First-principles data

Y₃BiO₄Se₂ (Amm2), +1% (010) biaxial strain, out-of-plane dimension fixed by PBE0@PBE -> calculated min. direct gap 3.669 eV
Na₃PaF₈ (I4/mmm), uniaxial strain ∥ [001]: +1.2% by DFT-PBEsol -> static dielectric constant 6.9
CuZnS₂ (P3m1), biaxially strained by +3% in the (0001) plane by PET-MAD-S 1.6 (machine-learned potential) -> strain-induced change in total energy 12.64 meV per atom, average in-plane normal stress (+ tensile, − compressive) 3.494 GPa
MoAg (Cmmm), uniaxial strain ∥ [001]: +1% by PET-OMAD-S (machine-learned potential) (remark: without LO-TO splitting) -> highest Γ-point phonon frequency 207 cm-1
BaSrNiO₃ (Imm2) by CHGNet 0.3.0 (machine-learned potential) (remark: without LO-TO splitting) -> highest Γ-point phonon frequency 491 cm-1
Cs₂O₆IBr (Cm) by DFT-PBEsol (remark: doubtful) -> nearest-neighbor distance averaged over all atoms 2.036 Å
Ag3Bi2SbS6 (P-3m1), at 3 GPa by DFT (LDA) -> V/N 19.8 Å³/atom
ordered Hf₁.₅Zr₀.₅N (Amm2) by DFT-PBE -> N(E) within ~0.2 eV of EF 0.439 states/eV per atom
Mg2C2O3S3 (C2) by RPBE -> V/N 19.6 Å³/atom
Na6MnAs3P (P63mc) by DFT-PBE -> max. atomic spin moment ms 1.980 Bohr magnetons
AuSn₂ (Fm3̄m), same cell size and shape as IrSn₂ by PET-OMAD-S (machine-learned potential) -> Hill-averaged shear modulus GH 13.51 GPa, VRH-averaged elastic modulus E 39.34 GPa, elastic tensor component C11 184.8 GPa, elastic tensor component C12 132.8 GPa, elastic tensor component C44 8.43 GPa [lab value: unstrained AuSn2 (Pbca): Young's modulus 103 GPa (nanoindentation)]
YScIn₂N₄ (Cm), biaxially strained by +2% in the (100) plane by DFT-r2SCAN -> V/N 13.3 Å³/atom